Calculations on elpasolite cesium silver indium chloride (uniaxial [111] strain of +2%) with mBJ yield a CBM effective mass of 0.40 m_e. With DFT-PBEsol, we obtain for CrMo<sub>3</sub>N<sub>4</sub> (C2/m) (uniaxial [0001] strain of +0.5%) a d<sub>max</sub> from Mo to its first coordination shell of 2.160 Å and an average lateral strain of -0.147 %. Calculations on rock salt lithium chloride (uniaxial [111] strain of -1%) with PET-MAD-S 1.6 (machine-learned potential) (remark: without LO-TO splitting) yield a highest Γ-point phonon frequency of 194 cm⁻¹. In experiments on LiCl (Fm-3m), the highest zone-centre phonon is 201 cm⁻¹ (film, far-infrared transmission). With DFT-PBE, we obtain for Pt3NiGeSi3 (Pm) (+1.6% biaxial strain in the (001) plane) a d<sub>max</sub> from Pt to its first coordination shell of 2.976 Å and a (001) out-of-plane strain of -1.654 %. Calculations on gadolinium(III) chloride (GdCl<sub>3</sub>) (P6<sub>3</sub>/m) (+2% uniaxial deformation along [0001], cell otherwise fixed) with DFT-r2SCAN yield a largest on-site spin moment of 6.767 Bohr magnetons. Calculations on ordered In<sub>0.25</sub>Ga<sub>0.5</sub>Al<sub>0.25</sub>P (Cm) with PET-OMAD-S (machine-learned potential) yield a volume of 21.5 Å³ per atom. Calculations on copper indium diselenide (CuInSe<sub>2</sub>) (I4<sub>1</sub>/amd) with DFT-r2SCAN yield an E<sub>f</sub> of -0.35 eV atom⁻¹. When CuInSe2 (I-42d) is measured, the formation enthalpy is -200 kJ/mol, or -0.52 eV/atom. With DFT-PBE, we obtain for AlIn<sub>5</sub>Sb<sub>6</sub> (Cm) a volume of 35.7 Å³ per atom.